DFT results

Q: What does r2SCAN meta-GGA give for MgNa2Si5O12 (No. 5)?
A: The calculated Eg^dir is 5.87 eV.

Q: What does r2SCAN+rVV10 give for Ca2N (No. 194)?
A: The net magnetic moment μ is 0.0 μB/atom.

Task: estimate the r2SCAN meta-GGA result for Ni4ZrSi3 (No. 123).
Answer: formation energy per atom -0.7 eV per atom

Q: What does r2SCAN, of the electrons alone, at long wavelengths give for Rb2Ba2Te3 (I213)?
A: The refractive index is 2.230 and the birefringence δ is 0.000.

Q: What does r2SCAN meta-GGA give for LiMn2ZnN (P4/mmm)?
A: The calculated density is 5.32 g/cc, the E_hull (compound itself excluded from the hull) is -7 meV per atom, the cohesive energy is 3.28 eV per atom and the total density of states (TDOS) at EF is 0.38 per eV per atom.

Task: estimate the r2SCAN meta-GGA result for SnCo2Lu2 (No. 127) (remark: the magnetic order is undecided).
Answer: maximum local magnetic moment 1.47 μ_B, magnetisation μ0M 0.00 T, abs((N_↑ − N_↓)/(N_↑ + N_↓)) at EF 0.0 % and energy of the lowest non-ferromagnetic order relative to the ferromagnetic state -4.4 meV per magnetic atom

Q: What does r2SCAN meta-GGA give for FeBa2SbO6 (No. 123)?
A: The volume per atom is 13 Å3/atom.

Task: estimate the r2SCAN meta-GGA result for FeCaF5 (No. 15).
Answer: net magnetic moment μ 0.0 μB/atom

Task: estimate the r2SCAN meta-GGA result for KCrBr3 (P21/c).
Answer: formation energy per atom -1.4 eV per atom

Q: What does DFT (PBE) give for D03 Fe3Co (Fm-3m)?
A: The calculated density is 8.14 g/cc, the E_hull (compound itself excluded from the hull) is 3 meV per atom, the cohesive energy is 4.98 eV per atom and the total density of states (TDOS) at EF is 0.57 per eV per atom.

Task: estimate the r2SCAN meta-GGA result for EuMo2Si2C (P4/mmm).
Answer: compression modulus 164 GPa

Q: What does DFT (PBE) give for Al2FeZr6 (No. 189)?
A: The formation energy per atom is -0.3 eV per atom.

Task: estimate the r2SCAN meta-GGA result for SbSeI (No. 62).
Answer: calculated density 5.03 g/cc, E_hull (compound itself excluded from the hull) 13 meV per atom and cohesive energy 2.46 eV per atom
Experiment gives SbSeI (Pnma) a density of 5.88 g/cm³ (298 K, X-ray).

Q: What does r2SCAN+U give for Fe2B3O6(OH)2 (Cm)?
A: The maximum local magnetic moment is 3.98 μ_B, the magnetisation μ0M is 0.00 T and the energy of the lowest non-ferromagnetic order relative to the ferromagnetic state is -16 meV per magnetic atom.

Q: What does DFT (PBE) give for Fe2Co3 (Pnma)?
A: The maximum local magnetic moment is 2.76 μ_B, the magnetisation μ0M is 2.16 T, the abs((N_↑ − N_↓)/(N_↑ + N_↓)) at EF is 62 % and the energy of the lowest non-ferromagnetic order relative to the ferromagnetic state is 105 meV per magnetic atom.

Q: What does PBEsol+DMFT at 600 K with a fixed double counting, paramagnetic give for Mn5Zr5Si5H3 (No. 59) (double counting: fixed, kelvin: 600)?
A: The paramagnetic DMFT band gap is 0.0 eV, the largest PM-state long-lived site magnetic moment along one axis calculated with DMFT is 2.1 μ_B and the largest equal-time local moment ⟨m_z²⟩^(1/2) from dynamical mean-field theory (DMFT) is 2.69 μ_B.

Task: estimate the r2SCAN+rVV10 result for CuAsCl (No. 164).
Answer: calculated density 4.65 g/cc and cohesive energy 3.30 eV per atom

Task: estimate the r2SCAN meta-GGA result for In3Au5Y2 (No. 166).
Answer: formation energy per atom -0.6 eV per atom

Q: What does HSEsol give for La3SbSe3 (No. 5)?
A: The volume per atom is 27 Å3/atom.

Task: estimate the HSE06 hybrid DFT result for SnPbO3 (No. 163).
Answer: calculated band gap Eg 4.2 eV
When SnPbO3 (Fd-3m) is measured, the band gap is 2.8 eV (powder, UV-vis diffuse reflectance).

Task: estimate the r2SCAN meta-GGA result for VMnCsO4 (No. 216).
Answer: volume per atom 22 Å3/atom

Q: What does r2SCAN+rVV10 give for 2H-AlAuO2 (No. 194)?
A: The elastic shear modulus is 78 GPa and the Young's modulus E is 206 GPa.

Task: estimate the r2SCAN+rVV10 result for PbI2 (No. 194).
Answer: volume per atom 42 Å3/atom
Experimentally, PbI2 (R-3m) has a volume of 41.84 Å³/atom (diffraction).

Q: What does r2SCAN meta-GGA give for Mg2Ca3Si2B12 (No. 139)?
A: The volume per atom is 13 Å3/atom.

Q: What does PBE0 give for LuLiO2 (No. 141)?
A: The formation energy per atom is -3.0 eV per atom.

Q: What does r2SCANh give for ZnLa3NaO6 (No. 167)?
A: The calculated band gap Eg is 4.3 eV.

Q: What does r2SCAN meta-GGA give for Ti2SbTe (P-3m1)?
A: The calculated density is 6.32 g/cc, the E_hull (compound itself excluded from the hull) is 45 meV per atom, the cohesive energy is 4.20 eV per atom and the total density of states (TDOS) at EF is 0.67 per eV per atom.

Q: What does HSE06 hybrid DFT give for vacancy-ordered double perovskite PdRb2Cl6?
A: The calculated band gap Eg is 2.3 eV.

Task: estimate the r2SCAN meta-GGA result for KSi3AsSe5 (No. 1).
Answer: calculated density 3.70 g/cc, E_hull (compound itself excluded from the hull) 49 meV per atom and cohesive energy 3.64 eV per atom

Task: estimate the r2SCAN meta-GGA result for MnBaO3 (No. 187).
Answer: max. AM spin splitting 0.05 eV and energy of the lowest non-altermagnetic order relative to the lowest altermagnetic order 5.1 meV per magnetic atom

Task: estimate the PBE linear response, Monte Carlo result for Ni4MnLu (No. 216) (transition: Curie).
Answer: Curie temperature from linear response 298 K

Task: estimate the r2SCAN+rVV10 result for WGdO3N (No. 9).
Answer: maximum local magnetic moment 6.89 μ_B, magnetisation μ0M 0.00 T and energy of the lowest non-ferromagnetic order relative to the ferromagnetic state -1 meV per magnetic atom